DFT results

formula  symmetry  case  functional  remark  result  lab value
thiospinel CuTi2S4  Fd-3m  -  r2SCAN meta-GGA  -  density 3.84 g/cm³; cohesive energy 4.94 eV/atom; states at Fermi level 0.457 per eV per atom  -
Sr21B6N20  Pm  neutral vacant N site (Vac_N)  r2SCAN meta-GGA  -  change of the net moment by a vacancy 1 μB  -
AgInP2O7 (silver indium diphosphate)  P21/c  Si-on-P substitution (Si_P)  the study of a defect (r2SCAN, along one configuration coordinate)  -  defect's Huang-Rhys factor 15.0; room-temperature width of the acceptor's emission band 0.68 eV  -
AlBeCo2(210) surface  Fm-3m  NM calculation  DFT (PBEsol)  -  surface energy 2.99 J/m2  -
Nb2GaO5(001) surface  P21/m  -  r2SCAN meta-GGA  -  ionization energy 4.07 eV  -
Ni9Al4Si12  F-43m  -  r2SCAN meta-GGA  -  cohesive energy 4.93 eV/atom; states at Fermi level 0.218 per eV per atom  -
Sc15GdBa16O40(100) surface  P1  -  r2SCAN meta-GGA  -  surface energy 0.83 J/m2  -
NiScGe  Pnma  -  r2SCAN meta-GGA  -  net moment 0.00 μB/atom  -
LuCsTe2(0001) surface  P63/mmc  -  HSE06, as a correction to r2SCAN+rVV10  about 3.3 eV more on a face of like energy  ionisation energy by HSE06 1.65 eV; electron affinity by HSE06 at the most stable face -0.32 eV  -
Ti14V8SiCH3Se42  R3  -  r2SCAN+rVV10  -  exfoliation energy 8.0 meV/Å²  -
Zn2CuNi(010) surface  Pmmn  NM calculation  r2SCAN meta-GGA  -  work function 4.83 eV  -
V2Ag2O7  C2/c  -  r2SCAN+U  -  volume 15.5 Å³/atom  -
TaSn2Ba3KO10  P4/mmm  -  r2SCAN, with faces that a learned potential relaxed and DFT didn't  -  formation energy of a 5 nm particle, from slabs that a learned potential relaxed and DFT didn't -2.553 eV per atom  -
LaPO4  P21/c  -  HSE06 hybrid DFT  -  calculated least direct gap 7.61 eV  band gap 8.7 eV
AcRhSi3  I4mm  -  r2SCAN meta-GGA  -  volume 18.9 Å³/atom  -
niobium germanium carbide MAX phase(10-11) surface  -  -  r2SCAN+rVV10  -  surface energy 2.45 J/m2  -
Ca3BiI3  P21/m  -  a fit to the RPA's screening (on r2SCAN's bands)  -  inverse range of the screening 1.14 Å⁻¹  -
LaAs (lanthanum arsenide)  Pm-3m  -  r2SCAN+rVV10  -  density 6.87 g/cm³; energy above competing phases 382 meV/atom; cohesive energy 5.10 eV/atom; states at Fermi level 0.26 per eV per atom  LaAs (Fm-3m): cohesive energy 1039 kJ/mol (heats of formation)
ReSeS (rhenium sulfide selenide)  P-1  -  HSE06 hybrid DFT  -  calculated band gap 1.61 eV  ReSeS (alloy, P-1): optical gap 1.39 eV (exciton peak in optical absorption)
Mg3BeTe4  Pmn21  Cu on Mg's site  the study of a defect (r2SCAN, against HSE06's band edges, with one trapped carrier's self-interaction removed)  -  defect's formation energy in mid-gap, under the growth that favours it 0.02 eV  -
Al3Nb2Ti  P4/mmm  -  r2SCAN meta-GGA  -  density 5.28 g/cm³; energy above competing phases 34 meV/atom; cohesive energy 5.11 eV/atom; states at Fermi level 0.47 per eV per atom  -
LiBiO4H2  C2/m  -  r2SCAN+D4  -  bulk modulus 52 GPa  -
In2Ni2Ca(100) surface  C2/m  -  r2SCAN meta-GGA  -  adsorption energy of whole CO in r2SCAN -0.79 eV  -
ZnPt8  R-3  -  r2SCAN meta-GGA  -  volume 15.1 Å³/atom  -
YAgCs2F6  Fm-3m  -  r2SCAN+rVV10  -  density 4.99 g/cm³; energy above competing phases 10 meV/atom; cohesive energy 4.67 eV/atom  -
Na3Y4AgSe6S2  P3m1  -  HSE06 hybrid DFT  -  calculated band gap 1.86 eV  -
LiY2Mg10Si  P4/nmm  -  r2SCAN meta-GGA  -  volume 22.9 Å³/atom  -
SnPtI6(10-11) surface  R-3  -  r2SCAN+rVV10  -  surface energy 0.24 J/m2  -
2H-YCuO2  P63/mmc  -  TASK  -  calculated excess of the least direct gap over the band gap in TASK 0.08 eV  -
Cu6YO8Cl  Fm-3m  -  r2SCAN meta-GGA  -  density 5.45 g/cm³; energy above competing phases -27 meV/atom; cohesive energy 4.50 eV/atom; states at Fermi level 0.11 per eV per atom  -
NbTa3Si2(100) surface  Cmmm  -  DFT (PBEsol)  -  work function 4.52 eV  -
Rh3SnBi  P-6m2  -  r2SCAN+rVV10  -  volume 18.3 Å³/atom  -